DFT results

1. NiAuPb2 (space group P-3m1): PET-MAD-S 1.6 (machine-learned potential) (remark: without LO-TO splitting) highest Γ-point phonon frequency 193 1/cm
2. MgHfZn (space group No. 129): N12 lowest optical phonon frequency at Γ (imaginary shown as negative) 95.40 1/cm
3. Ni3In2Sn (space group No. 191): MACE-MPA-0 (machine-learned potential) G_VRH 50.73 GPa, Hill-averaged Young's modulus 131.1 GPa, C11 185.2 GPa, C12 86.03 GPa, C13 50.33 GPa, C33 202.2 GPa
4. nickel(II) telluride (NiTe) (space group No. 166), +2% uniaxial deformation along [1-100], cell otherwise fixed: r2SCAN+D3(BJ) average nearest-neighbour interatomic distance 2.477 Å, minimum first-shell coordination distance d_min of Te 2.477 Å, first-shell Te bond distance (max.) 2.505 Å
5. Ta2GeSi3 (space group No. 38): HISS near-Fermi-level density of states (DOS, window half-width ≈ 0.2 eV) 0.236 states/eV per atom
6. hexagonal Ni3Sn, -0.8% (0001) biaxial strain: HSE06 lowest optical phonon frequency at Γ (imaginary shown as negative) 104.7 1/cm
7. Ca2AuPd (space group No. 123): r²SCAN ΔH_f -0.75 eV per atom
8. LaIr3Cu2 (space group No. 191): MACE-MPA-0 (machine-learned potential) K_0 170 GPa
9. LiNi2IO6 (space group No. 146): SevenNet-0 (machine-learned potential) lowest optical phonon frequency at Γ (imaginary shown as negative) 140.6 1/cm
10. cassiterite (stannic oxide), +0.8% axial strain in the [110] direction: rigid-ion Morse (force field) (remark: without LO-TO splitting) highest Γ-point phonon frequency 849 1/cm; vs experiment: unstrained SnO2 (rutile, P42/mnm): highest zone-centre phonon = 779.5 cm⁻¹ (powder, 80 K, Raman spectroscopy)
11. nickel diselenide (NiSe2) (space group No. 164), +1.2% (0001) biaxial strain: mBEEF near-Fermi-level density of states (DOS, window half-width ≈ 0.2 eV) 0.439 states/eV per atom, average Fermi velocity 4.749 10⁵ m/s
12. Ca2AuGa3 (space group No. 8), -2.4% uniaxial deformation along [001], cell otherwise fixed: MACE-MPA-0 (machine-learned potential) (remark: without LO-TO splitting) highest Γ-point phonon frequency 182 1/cm
13. Pt7Ni2 (space group No. 162), +0.8% (11-20) biaxial strain: r²SCAN lowest optical phonon frequency at Γ (imaginary shown as negative) 60.16 1/cm
14. Au4Al (space group I4/m): r²SCAN volume 16.9 Å³ per atom; vs experiment: Au4Al (P213): volume = 16.59 Å³/atom (diffraction)
15. RbScTe2 (space group No. 164): PET-OMAD-S (machine-learned potential) K_0 31 GPa
16. Ba2ZrPbO6 (space group Fm-3m), -1% uniaxial strain along [111]: PBEsol elastic strain energy 0.874 meV/atom, longitudinal stress in uniaxial tension (+) or compression (−) -1.863 GPa
17. In2CN2O2 (space group No. 194): HLE16 (remark: doubtful) m_h* (harmonic average over directions) 1.748 m₀
18. NbV2C (space group No. 63): r²SCAN (remark: without LO-TO splitting) highest Γ-point phonon frequency 565 1/cm
19. PdAuIn2 (space group Fm-3m): PBEsol K_0 116 GPa
20. Hf3V2In (space group No. 65): PBEsol near-Fermi-level density of states (DOS, window half-width ≈ 0.2 eV) 1.250 states/eV per atom, electron spin polarization in an energy window around E_F -24.35 %, G_VRH 34.30 GPa, Hill-averaged Young's modulus 93.78 GPa, largest atomic spin magnetic moment 1.260 Bohr magnetons, Poisson's ratio from the Hill-averaged bulk and shear moduli 0.367
21. Rb2PdS2 (space group Immm), -0.5% uniaxial strain along [100]: r²SCAN first-shell S bond distance (max.) 2.386 Å, strain averaged over the two transverse directions 0.134 %
22. MgZnS2 (space group I-42d), at 1 GPa: r2SCAN+D3(BJ) mean high-frequency relative permittivity 4.512, mean long-wavelength refractive index 2.124, birefringence (n_e − n_o) 0.015
23. YAl2GaN4 (space group No. 25): r²SCAN ΔH_f -1.25 eV per atom
24. TiRuAl2 (space group No. 216), -1.2% (001) biaxial strain: PBEsol+DMFT largest local d moment surviving at long times in the paramagnet 0.032 Bohr magnetons, largest instantaneous d-shell magnetic moment 1.613 Bohr magnetons